According to PBEsol, Cd3ZnS3Se [Amm2] has a cell parameter a of 4.075 Å, a b of 8.187 Å, a length of lattice vector c of 11.59 Å, a crystallographic density Dx of 4.964 g/cm^3 and an avg. NN distance rNN of 2.458 Å.
According to r²SCAN, Sc5Ag4Zn [P4/mmm, no. 123] (-4.5% uniaxial deformation along [110]) has a cell parameter a of 3.306 Å, a length of lattice vector c of 17.70 Å, a crystallographic density Dx of 6.202 g/cm^3, an avg. NN distance rNN of 2.878 Å, a shortest Zn–X distance (X in the first shell) of 2.827 Å and a maximum first-shell bond length around zinc of 2.916 Å.
According to PBEsol, Sc2FeCo3 [R-3m] (-1.6% biaxial strain in the (0001) plane) has a cell parameter a of 4.796 Å, a crystallographic density Dx of 6.989 g/cm^3, an avg. NN distance rNN of 2.504 Å, a shortest Fe–X distance (X in the first shell) of 2.370 Å and a maximum first-shell bond length around iron of 2.370 Å.
At the HSE06 level, tetragonal CaTiO3 [I4/mcm] (+1.5% uniaxial strain along [110]) shows a cell parameter a of 5.393 Å, a length of lattice vector c of 7.714 Å, a crystallographic density Dx of 4.026 g/cm^3, an avg. NN distance rNN of 2.039 Å, a shortest Ca–X distance (X in the first shell) of 2.435 Å and a maximum first-shell bond length around calcium of 2.696 Å. As measured, unstrained CaTiO3 (orthorhombic perovskite, Pnma) has a density of 4.03 g/cm³ (from X-ray cell). As measured, unstrained CaTiO3 (tetragonal, I4/mcm) has a = 5.498, c = 7.783 Å (high-temperature phase, between 1498 and 1634 K).
At the r²SCAN level, BaPtGe3 [I4mm] shows a cell parameter a of 4.596 Å, a length of lattice vector c of 10.24 Å, a crystallographic density Dx of 8.447 g/cm^3 and an avg. NN distance rNN of 2.716 Å. In the lab, it shows a = 4.564, c = 10.234 Å (293 K, Guinier powder XRD).
According to PBEsol, lanthanum cobaltite [Imma, no. 74] has a cell parameter a of 5.324 Å, a b of 7.536 Å, a length of lattice vector c of 5.423 Å, a crystallographic density Dx of 7.504 g/cm^3, an avg. NN distance rNN of 2.011 Å and a shortest La–X distance (X in the first shell) of 2.389 Å. In experiments on LaCoO3 (perovskite, R-3c), the density is 7.3 g/cm³ (from unit-cell volume).
At the r²SCAN level, SrCu3O4 [P4/mmm, no. 123] shows a cell parameter a of 5.471 Å, a length of lattice vector c of 3.560 Å, a crystallographic density Dx of 5.333 g/cm^3 and an avg. NN distance rNN of 2.015 Å. Experimentally, SrCu3O4 (P4/mmm) has a = 5.42 Å (film, 30 nm, electron diffraction).
At the HSE06 level, Ag5PO4F2 [Amm2, no. 38] (+1.5% uniaxial deformation along [100]) shows a cell parameter a of 6.911 Å, a b of 9.118 Å, a length of lattice vector c of 5.545 Å, a crystallographic density Dx of 6.390 g/cm^3, an avg. NN distance rNN of 1.998 Å and a shortest F–X distance (X in the first shell) of 2.326 Å.
According to r²SCAN, Sc3TiPd4 [I4/mmm, no. 139] (biaxially strained by -1% in the (001) plane) has a cell parameter a of 4.582 Å, a length of lattice vector c of 13.19 Å, a crystallographic density Dx of 7.297 g/cm^3, an avg. NN distance rNN of 2.794 Å, a shortest Pd–X distance (X in the first shell) of 2.773 Å and a maximum first-shell bond length around palladium of 3.470 Å.
At the r²SCAN level, Hf3NiO [Cmcm] shows a cell parameter a of 3.297 Å, a b of 10.81 Å, a length of lattice vector c of 8.650 Å, a crystallographic density Dx of 13.14 g/cm^3 and an avg. NN distance rNN of 2.341 Å.
At the r2SCAN+D3(BJ) level, SrBi2O4 [R-3m, no. 166] shows a cell parameter a of 3.975 Å, a length of lattice vector c of 29.47 Å, a crystallographic density Dx of 7.038 g/cm^3 and an avg. NN distance rNN of 2.170 Å. Experimentally, SrBi2O4 (C2/m) has a density of 7.392 g/cm³ (from XRD lattice parameters).
At the r²SCAN level, Ti2TaW6 [C2/m] shows a cell parameter a of 13.11 Å, a b of 4.471 Å, a length of lattice vector c of 5.281 Å, a crystallographic density Dx of 15.83 g/cm^3, an avg. NN distance rNN of 2.723 Å and an interaxial angle β in the conventional cell of 110.8 degrees.
At the r²SCAN level, Pb2Zn3Se3Te2 [R3m, no. 160] (at a pressure of 1 GPa) shows a cell parameter a of 4.157 Å, a length of lattice vector c of 60.10 Å, a crystallographic density Dx of 6.109 g/cm^3, an avg. NN distance rNN of 2.612 Å and a ⟨dNN⟩ (Pb site, 4-fold coordination) of 3.013 Å.
At the r²SCAN level, InSc2Al4N7 [R3m] (+1% biaxial strain in the (0001) plane) shows a cell parameter a of 3.275 Å, a length of lattice vector c of 56.33 Å, a crystallographic density Dx of 3.910 g/cm^3, an avg. NN distance rNN of 1.946 Å, a shortest Sc–X distance (X in the first shell) of 2.053 Å and a maximum first-shell bond length around scandium of 2.137 Å.
At the HSE06+D3 level, C2Cl4N3P [Cmcm, no. 63] shows a cell parameter a of 7.290 Å, a b of 12.88 Å, a length of lattice vector c of 8.769 Å, a crystallographic density Dx of 1.927 g/cm^3, an avg. NN distance rNN of 1.553 Å and a shortest P–X distance (X in the first shell) of 1.608 Å.
At the HSE06+D3 level, C6H4BrNO [P21, no. 4] (at a pressure of 4 GPa) shows a cell parameter a of 6.539 Å, a b of 3.663 Å, a length of lattice vector c of 11.32 Å, a crystallographic density Dx of 2.386 g/cm^3, an avg. NN distance rNN of 1.208 Å and a shortest C–X distance (X in the first shell) of 1.076 Å. When C6H4BrNO (P21) is measured, a = 6.436, b = 3.837, c = 12.878 Å (single crystal, 100 K, single-crystal diffraction, on the paper's own axes).